- ZnSnSbP [Cc]: DFT-HSE06 theoretical band gap 0.93 eV
- Ca3Rb4F10 [I4/mmm, No. 139]: DFT-r2SCAN theoretical band gap 7.01 eV
- V4Al2O9 [C2/c, No. 15]: r2SCAN+U theoretical band gap 0.89 eV
- TiV2O7 [Pa-3]: DD-r2SCANH theoretical band gap 4.07 eV
- NbAgCs2S4 [Fddd, No. 70]: DFT-r2SCAN theoretical band gap 2.52 eV
- dirubidium tungstate [C2/m, No. 12]: DFT-HSE06 theoretical band gap 6.17 eV
- BeZnO2 [I-42d, No. 122]: DD-RSH-CAM with spin-orbit coupling theoretical band gap 6.37 eV
- YSbSe3 [P2_1/m, No. 11]: r2SCAN+D4 theoretical band gap 1.08 eV
- Bi7VSb24Se48 [Cm]: r2SCAN+rVV10 theoretical band gap 0.24 eV
- Rb2NaCrO6H3 [R3, No. 146], spin-unpolarized: DFT-r2SCAN theoretical band gap 2.09 eV
- Au2SrO4 [I4_1/a, No. 88]: DFT-HSE06 theoretical band gap 3.26 eV
- La2SbH3 [P-3m1, No. 164]: HSE06 with spin-orbit coupling theoretical band gap 1.07 eV
- TmTlS2 [R-3m, No. 166]: DFT-HSE06 (remark: 4f levels left out) theoretical band gap 1.85 eV
- IrSb6O12 [R-3, No. 148]: DFT-HSE06 theoretical band gap 1.30 eV
- BiGd3O4Br4 [Amm2, No. 38]: DFT-HSE06 theoretical band gap 4.86 eV
- In2Nb3TaC2 [P3m1, No. 156]: r2SCAN+rVV10 theoretical band gap 0.00 eV
- CsMgI3 [P63/mmc]: DFT-HSE06 theoretical band gap 4.06 eV; vs lab value: band gap = 4.8 eV (CsNiCl3 type, approximate value)
- CaTb2Se4 [P2/m]: DFT-HSE06 (remark: 4f levels left out) theoretical band gap 1.84 eV
- CdZn3O4 [I-42m]: DFT-HSE06 theoretical band gap 1.89 eV; vs lab value: CdZn3O4 (alloy, P63mc): band gap = 2.46 eV (film, near-band-edge luminescence)
- rhombohedral potassium metaniobate [R3m, No. 160]: DFT-HSE06 theoretical band gap 3.57 eV
- Sn3Sr9O2 [P-3m1, No. 164]: HSE06 with spin-orbit coupling theoretical band gap 0.22 eV
- BaCa2As2O8 [C2/c, No. 15]: r2SCAN+rVV10 theoretical band gap 4.62 eV
- Fe5Sr5O14 [Pmmm, No. 47]: DFT-HSE06 theoretical band gap 0.00 eV
- GaCdAgTe3 [I-42d, No. 122]: evGW0 theoretical band gap 1.54 eV